## tetragonal Ga4Li3NaS8 (P-4)
HSE06@PBE results
computed band gap: 3.92 eV

## orthorhombic NbScSi2 (Pmn21), (100) surface plane, 7.4 Å slab
HSE06 results
computed band gap: 0.00 eV

## HfTeS, 2D slab
HSEsol results
computed band gap: 0.80 eV

## Ga2AlAs2Sb (Cm)
HSE06@PBE results
computed band gap: 1.02 eV

## Cd2SrP2, (0001)-oriented slab, thickness: approx. 15 Å, indexing: ordered cell
PBE results
computed band gap: 0.70 eV

## monoclinic Ge2SSe (P21/m), 2D slab, 2L
LDA results
computed band gap: 1.08 eV
measured: bulk Ge2SSe (alloy, Pnma): band gap = 1.28 eV (optical absorption)

## rhombohedral HfCdO3 (R3c)
LDA results
computed band gap: 2.38 eV

## Ni2SiGe (Pmc21), (110) surface, 8.7 Å film
r2SCAN+rVV10 results
computed band gap: 0.00 eV

## MgHgSi2O6 (R3)
HSE06@PBE results
computed band gap: 3.78 eV

## tetragonal AlGa2N2P (I-4m2)
PBE+D3(BJ) results
remark: doubtful: the gap is so narrow that the bands may be crossed or inverted
computed band gap: 0.14 eV

## orthorhombic K3Cl2Br (Immm), (001) surface plane, 6.9 Å slab
PBE0@PBE results
computed band gap: 5.87 eV

## monoclinic Tl2Na8ClF7Br2 (Pm)
HSE06@PBE results
computed band gap: 1.61 eV